formula; symmetry; case; method; calculated VBM–CBM gap [eV]; measured
tetragonal yttrium oxide fluoride; -; cell parameters taken from PuOF; HSE06; 6.25; unstrained YOF (R-3m): band gap = 7.2 eV (powder)
rock-salt strontium monoxide; Fm-3m; -; B3PW91; 5.08; band gap = 6.0 eV
orthorhombic Mn3FeCo2Ni6; Pmm2; (001) biaxial strain, ε = -1%; PBEsol+DMFT; 0.00; -
trigonal TiPt2S2Se4; P3m1; cell parameters taken from ZrPt2S2Se4; LDA+SOC; 0.00; -
Hf3Zr3PtCu; R3; -; HSE06; 0.00; -
orthorhombic KCaTa2O6; Cmmm; -; HSE06; 0.00; -
RuTe5; Cmmm; -; PBEsol; 0.00; -
tetragonal Zn2SnSiBi4; I-4; -; optPBE-vdW; 0.00; -
Li4RhAg3; R-3m; -; HSE06; 0.00; -
Sn3SSe3Te2; P3m1; P3m1 order with 12% unlike pairs; HSE06+D3(BJ); 0.00; -
SnPb4S2Te3; I4mm; -; SCAN; 0.23; -
Sr3Ta2TiO9; P-3m1; -1.6% uniaxial strain along [11-20]; PBEsol+DMFT; 0.00; -
orthorhombic Ga2In2P3As; Cmm2; Cmm2 atomic arrangement; PBEsol; 0.58; -
tetragonal SrCuO2; P4/mmm; cell parameters taken from SrAgO2; r2SCAN; 0.00; unstrained SrCuO2 (phase not stated): optical gap = 1.8 eV (charge-transfer gap)
monoclinic HfZr2S3Te3; Cm; (001) biaxial strain, ε = -2.4%; LDA; 0.00; -
tetragonal Ag3CuY4Te8; P-4; cell parameters taken from Ag3CuIn4Te8; PBEsol; 1.23; -
hexagonal cadmium(II) telluride; -; under +3% shear between [0001] and [11-20]; HSE06; 1.50; CdTe (P63mc): band gap = 1.47 eV (film, UV-Vis absorption)
argyrodite Li6PO5Br; -; (001) biaxial strain, ε = +0.5%; DD-PBE0; 8.67; -
orthorhombic inverse perovskite Sr3SiO; -; under +6.75% shear between [010] and [001]; PBEsol0; 1.34; unstrained Sr3SiO (Pnma): band gap = 0.84 eV (powder, diffuse reflectance)
orthorhombic Nb4VB6; Cmmm; -; rev-vdW-DF2; 0.00; -
monoclinic C7H8Se; P21; -; HSE12; 4.58; -
cubic CoCuP; F-43m; cell parameters taken from CoCuAs; PBEsol+DMFT; 0.00; -
trigonal Hf2Zr2CN3; P3m1; -; optB88-vdW; 0.00; -
monoclinic La5Nb2O12; C2/m; +0.75% axial strain in the [100] direction; vdW-DF-cx; 0.00; -